Q: What does r2SCAN give for wurtzite MgTe (P6_3mc)?
A: The total (electronic + ionic) dielectric constant is 7.3.
In experiments on it, the static permittivity is 6.1 (β, wurtzite).

Task: estimate the PBEsol result for ordered Mg0.75Hg0.25Te (P-43m) (remark: doubtful).
Answer: total (electronic + ionic) dielectric constant 10.7

Task: estimate the PBEsol result for MgCdHgSe3 (Cm) (remark: doubtful).
Answer: total (electronic + ionic) dielectric constant 12.8

Q: What does PBEsol give for LuTaO4 (Cmc2_1)?
A: The total (electronic + ionic) dielectric constant is 25.7.
Experiment gives LuTaO4 (M'-type fergusonite, P2/a, P2/c) a static permittivity of 16.2 (ceramic, 300 K, infrared reflectivity fit).

Task: estimate the r2SCAN result for La3LuO6 (P3m1) (+2.4% uniaxial strain along [0001]).
Answer: total (electronic + ionic) dielectric constant 25.3

Task: estimate the PBEsol result for RbB2NbO6 (R-3).
Answer: total (electronic + ionic) dielectric constant 12.1

Task: estimate the r2SCAN result for Ga3BP4 (R3m) (-2% uniaxial strain along [0001]) (remark: doubtful).
Answer: total (electronic + ionic) dielectric constant 11.0

Task: estimate the r2SCAN result for BaMgBiF (P4/nmm) (+2% biaxial strain in the (001) plane, other dimensions held).
Answer: total (electronic + ionic) dielectric constant 17.5

Q: What does PBEsol give for Cs3NbO2S2 (Imm2)?
A: The total (electronic + ionic) dielectric constant is 7.0.

Task: estimate the r2SCAN result for delafossite AgAlO2 (R-3m) (ε_biax = +2.4% in the (10-10) plane, all other strains zero).
Answer: total (electronic + ionic) dielectric constant 10.4

Task: estimate the PBEsol result for LiYOSe (R3m).
Answer: total (electronic + ionic) dielectric constant 14.6

Q: What does PBEsol give for ScNiAs (F-43m)?
A: The total (electronic + ionic) dielectric constant is 20.8.

Task: estimate the r2SCAN result for FrCsAgAlCl6 (F-43m).
Answer: total (electronic + ionic) dielectric constant 8.8

Q: What does PBEsol give for K2SeI4 (I4/mmm)?
A: The total (electronic + ionic) dielectric constant is 8.7.

Task: estimate the PBEsol result for KRbGeAs2 (Ima2) (remark: doubtful).
Answer: total (electronic + ionic) dielectric constant 12.2

Task: estimate the PBEsol result for Rb2TlInO4 (P2/m) (-1% biaxial strain in the (010) plane).
Answer: total (electronic + ionic) dielectric constant 12.6

Task: estimate the r2SCAN result for Mg2CdZnTe4 (Cm) (+1.5% uniaxial strain along [010]).
Answer: total (electronic + ionic) dielectric constant 8.9

Q: What does PBEsol+D3(BJ) give for CsRbZnSe (F-43m)?
A: The total (electronic + ionic) dielectric constant is 16.3.

Task: estimate the r2SCAN result for Ag2PtF6 (R-3) (applied [1-100]–[0001] shear of +2.25%).
Answer: total (electronic + ionic) dielectric constant 6.4

Q: What does r2SCAN give for LaLu3O6 (Pmn2_1) ((100) in-plane biaxial strain of +1%)?
A: The total (electronic + ionic) dielectric constant is 26.4.

Task: estimate the PBEsol result for Ca2CdZnSe2S2 (C2).
Answer: total (electronic + ionic) dielectric constant 8.8

Task: estimate the SG4 result for MgZnBe2Se4 (I-4).
Answer: total (electronic + ionic) dielectric constant 8.7

Task: estimate the PBEsol result for NaAgCdSnS4 (I-4) (on the lattice of NaAgZnSnS4) (remark: doubtful).
Answer: total (electronic + ionic) dielectric constant 9.2

Task: estimate the PBEsol result for Ba2SrH3O3Br3 (R3) (under uniaxial strain of +1% in the [11-20] direction).
Answer: total (electronic + ionic) dielectric constant 10.0

Task: estimate the PBEsol result for BaZnOSe (P6_3mc) (cell parameters taken from BaZnOS).
Answer: total (electronic + ionic) dielectric constant 10.8

Task: estimate the r2SCAN result for GaAl4P2As3 (I-4m2) (+0.75% uniaxial strain along [110]).
Answer: total (electronic + ionic) dielectric constant 10.4

Q: What does r2SCAN give for gamma-TaNO ((100) in-plane biaxial strain of -2.4%)?
A: The total (electronic + ionic) dielectric constant is 30.7.

Q: What does N12 give for In2AlP2As (P3m1) (remark: doubtful)?
A: The total (electronic + ionic) dielectric constant is 12.2.

Task: estimate the r2SCAN result for KLiPdCl6 (P312) ((11-20) in-plane biaxial strain of -2.4%).
Answer: total (electronic + ionic) dielectric constant 5.8

Task: estimate the PBEsol result for BaSiN2 (I-42d) ((110) in-plane biaxial strain of +0.8%).
Answer: total (electronic + ionic) dielectric constant 25.9

Q: What does PBEsol give for Na2PbSe2 (P-3m1)?
A: The total (electronic + ionic) dielectric constant is 31.5.

Q: What does r2SCAN+D3(BJ)-ATM give for Ba2SiSe4 (P2_1/m)?
A: The total (electronic + ionic) dielectric constant is 13.4.